r2SCAN0 predicts that PtSiS (Pca21, no. 29) (at 15 GPa) has a calculated Eg of 3.04 eV.
evGW0@r2SCAN gives AgCdAsS4 (I-4, no. 82) (on the lattice of AgZnAsS4) a calculated Eg of 2.82 eV.
HSE predicts that BaCaMg (P4/nmm, no. 129) has a calculated Eg of 0.00 eV.
HSE gives BaZnAsF (P4/nmm, no. 129) (on the lattice of SrZnAsF) a calculated Eg of 0.98 eV.
GGA-PBEsol predicts that KRb3Cl4F4 (Amm2, no. 38) has a calculated Eg of 2.93 eV.
GGA-PBEsol predicts that VCr3Se5S (P1) has a calculated Eg of 0.00 eV.
In experiments on unstrained BN (phase not stated), the band gap is 6.0 eV (indirect). GW (G₀W₀@PBEsol) predicts that w-BN (P63mc, no. 186) (-4.5% uniaxial strain along [11-20]) has a calculated Eg of 6.29 eV.
HSE predicts that SnGeSi (P-3m1, no. 164) (+4.5% biaxial strain in the (0001) plane, other dimensions held) has a calculated Eg of 0.00 eV.
LDA predicts that Fr2K2OCl2 (I4/mmm, no. 139) has a calculated Eg of 0.85 eV.
GGA-PBEsol gives Ag2In (Cmcm, no. 63) (-0.75% biaxial strain in the (001) plane) a calculated Eg of 0.00 eV.
HSE predicts that La2GeSi (Amm2, no. 38) has a calculated Eg of 0.00 eV.
Measurements on Cu2SiS3 (Cc) find a band gap of 2.56 eV (powder). rSCAN predicts that Cu2SiS3 (Imm2, no. 44) has a calculated Eg of 0.41 eV.
HSE gives AlTiTa (P4/nmm, no. 129) a calculated Eg of 0.00 eV.
Experimentally, unstrained ZnS (sphalerite, F-43m) has a band gap of 3.7 eV (0 K). GW (G₀W₀@r2SCAN) predicts that zinc-blende ZnS (+1.6% biaxial strain in the (110) plane, other dimensions held) has a calculated Eg of 3.39 eV.
HSE gives NbNi2In (P4/mmm) a calculated Eg of 0.00 eV.
AK13 predicts that Cs2TlVSe4 (I-42m, no. 121) has a calculated Eg of 2.09 eV.
TASK predicts that KAg3ZrSe4 (P-43m, no. 215) has a calculated Eg of 2.50 eV.
HISS gives TaW5 (Cmmm, no. 65) (-3.6% uniaxial strain along [001]) a calculated Eg of 0.00 eV.
LDA predicts that ZrPbO4 (I41/a, no. 88) has a calculated Eg of 1.59 eV.
CAM-B3LYP gives Ca4Ga6O13 (I-43m, no. 217) a calculated Eg of 7.90 eV.
HSE gives Ca3PbS4 (P4/mmm, no. 123) (at 8 GPa) a calculated Eg of 1.43 eV.
MVS predicts that HgZn5S5Se (P3m1) has a calculated Eg of 1.92 eV.
Measurements on Ga2O3 (C2/m) find a band gap of 4.9 eV (direct). GW (G₀W₀@HSE06) predicts that Ga2O3 (R-3, no. 148) has a calculated Eg of 5.41 eV.
Measurements on TiS2 (C6, P-3m1) find an optical gap of 0.7 eV (298 K, Ti1+xS2, x near 0). HSE predicts that TiS2 (Pbca, no. 61) has a calculated Eg of 1.19 eV.
HSE gives Cd6Se4TeS (Cm, no. 8) a calculated Eg of 1.21 eV.
HSE predicts that HgBe3S2Te2 (P3m1, no. 156) has a calculated Eg of 0.00 eV.
LDA predicts that Ta2NbAsP2 (Amm2, no. 38) has a calculated Eg of 0.00 eV.
LDA predicts that RbO2Cl (Cmcm) (on the lattice of CsO2Cl) has a calculated Eg of 1.98 eV.
Experiment gives YInO3 (P63cm) a band gap of 3.8 eV (powder, diffuse reflectance edge). HSE gives YInO3 (Pna21, no. 33) a calculated Eg of 4.23 eV.
HSEsol gives PbCdSSe (P3m1, no. 156) (on the lattice of PbHgSSe) a calculated Eg of 1.90 eV.
HSE gives BeZnGe2P2As2 (P1, no. 1) a calculated Eg of 1.60 eV.
In the lab, InSbSe3 (α, orthorhombic) shows a band gap of 1.1 eV. HSE06+D3(BJ) gives InSbSe3 (P21/m, no. 11) a calculated Eg of 0.20 eV.